According to PET-OMat-S (machine-learned potential), Na2SiSeO6 (R3) (+0.75% (11-20) biaxial strain) has a volume of 11.1 Å³/atom.
At the DFT-r2SCAN level, Ga5P4Sb (Imm2) shows a volume of 21.7 Å³/atom.
According to DFT-r2SCAN, Al4GaP3Se3 (Pmm2) has a volume of 22.5 Å³/atom.
At the DFT-r2SCAN level, PbSn2ZnS4 (Cm) shows a volume of 25.7 Å³/atom.
According to PET-OMat-S+D3(BJ) (machine-learned potential), Mg2SnGeN4 (Pmn21) (-1% uniaxial strain along [100]) has a volume of 12.7 Å³/atom.
At the DFT-PBEsol level, Ta2Mo (P4/mmm) shows a volume of 16.8 Å³/atom.
At the DFT-PBEsol level, B2 CoGa (Pm-3m) shows a volume of 11.4 Å³/atom. Measurements on it find a volume of 11.98 Å³/atom (diffraction).
At the DFT-PBEsol level, La3CdAl3Ge2 (P-62m) shows a volume of 23.0 Å³/atom.
According to AM05, KNaAg2C4N4 (P2/m) has a volume of 21.8 Å³/atom.
According to optPBE-vdW, InAl5As6 (C222) has a volume of 24.6 Å³/atom.
At the DFT-PBEsol level, cubic double perovskite Ba2ScTaO6 shows a volume of 13.7 Å³/atom.
According to DFT-HSE06, MgHf2Pd3 (P4/mmm) has a volume of 17.8 Å³/atom.
According to DFT-r2SCAN, VPt5 (Cmmm) has a volume of 14.9 Å³/atom.
At the PET-OMat-S (machine-learned potential) level, Ca4AgZn (P4/mmm) shows a volume of 30.8 Å³/atom.
At the OFR2 level, NiCu3Al2 (P-3m1) shows a volume of 12.3 Å³/atom.
According to DFT-r2SCAN, strontium indium oxide (SrIn2O4) (P21/m) has a volume of 14.7 Å³/atom. Experimentally, SrIn2O4 (Pnma) has a volume of 13.10 Å³/atom (diffraction).